DFT results

berndtite (stannic sulfide) (space group #164), -2.25% uniaxial strain along [1-100]
functional: HSE06@PBE
computed direct band gap: 2.676 eV
lab value: unstrained SnS2 (CdI2 type, P-3m1): smallest direct gap 2.88 eV (single crystal, forbidden direct transitions, optical absorption)

perovskite KMgF3 (space group Pm-3m), +1.6% biaxial strain in the (001) plane
functional: HSE06
computed direct band gap: 9.641 eV

3C-carborundum (space group #216), -2.4% uniaxial strain along [110]
functional: PBE0
computed direct band gap: 6.450 eV
lab value: unstrained SiC (cubic, F-43m): smallest direct gap 6.0 eV (300 K)

GaAl2N3 (space group #156), -3% biaxial strain in the (0001) plane
functional: rSCAN
computed direct band gap: 3.688 eV
lab value: GaAl2N3 (alloy, P63mc): band gap 4.87 eV (film, optical transmittance and reflectance)

K2ZnF4 (space group I4/mmm)
functional: HSE06@PBE
computed direct band gap: 8.040 eV

cubic boron monoarsenide (space group #216), +2.4% biaxial strain in the (111) plane
functional: WC
computed direct band gap: 2.942 eV
lab value: unstrained BAs (F-43m): smallest direct gap 4.12 eV (298 K, ellipsometry)

CsAu (caesium auride) (space group #221), -1.2% uniaxial strain along [001]
functional: PBE+D3(BJ)
computed direct band gap: 1.474 eV

rutile tin(IV) oxide (space group #136), at 6 GPa
functional: PBE0@PBE
computed direct band gap: 3.781 eV
lab value: SnO2 (P42/mnm): band gap 3.6 eV (n-type)

Sr2AsBr (space group #166)
functional: WC
computed direct band gap: 1.422 eV

NaN3 (sodium azide) (space group #166), +1.6% biaxial strain in the (0001) plane
functional: PBEsol
computed direct band gap: 4.474 eV

LiH (lithium hydride) (space group #225)
functional: HSE06@PBE
computed direct band gap: 3.976 eV

CdZn2SSe2 (space group #119)
functional: HSE06@PBE
computed direct band gap: 2.079 eV

antifluorite disodium selenide
functional: PBE
computed direct band gap: 2.122 eV

ferroelectric lithium metaniobate
functional: HSE06@PBE
computed direct band gap: 5.483 eV
lab value: smallest direct gap 4.12 eV (optical absorption)

BN (space group F-43m), -1.5% uniaxial strain along [110]
functional: HSE06@PBE
computed direct band gap: 10.36 eV
lab value: BN (hexagonal (layered), P63/mmc): smallest direct gap 6.42 eV (film, 300 K, photocurrent excitation spectroscopy)

ScAlGaN3 (space group #156)
functional: PBE
computed direct band gap: 2.033 eV